Computed values

formula	space group	system	experiment	theory	remark	result
Ag2 As1	P4/nmm, tetragonal	-	-	PET-OMat-S (machine-learned potential)	-	volume 19.2 A^3/atom
As4 Nb1 Ta1	Cm, monoclinic	uniaxial [001] strain of -3%	-	GGA-PBEsol	-	lowest zone-centre optic mode frequency (negative when imaginary) 123.6 cm⁻¹
Hg2GePbBi4	I-4	-	-	LDA	without LO-TO splitting	highest phonon wavenumber at q = 0 (without LO–TO splitting) 178 cm⁻¹
Ga1 Ir1 Pd1 Zn1	F-43m, cubic	-	-	MACE-MPA-0 (machine-learned potential)	-	lowest zone-centre optic mode frequency (negative when imaginary) 126.6 cm⁻¹
LaCuO3	R-3c	-1.5% biaxial strain in the (10-10) plane	unstrained LaCuO3 (R-3c): volume = 11.54 Å³/atom (diffraction)	r²SCAN	-	volume 11.3 A^3/atom
Ag1 Be1 Cu1 Ge1 Se4	I-4, tetragonal	-	-	vdW-DF3-opt2	-	ΔHf -0.28 eV per atom
Ca3Cd2As4	C2/m	-	-	r²SCAN	-	density of states N(E) averaged over approximately EF ± 0.2 eV 0.085 states/eV per atom
Al7N2P4As	R3m	-	-	r²SCAN	without LO-TO splitting	highest phonon wavenumber at q = 0 (without LO–TO splitting) 737 cm⁻¹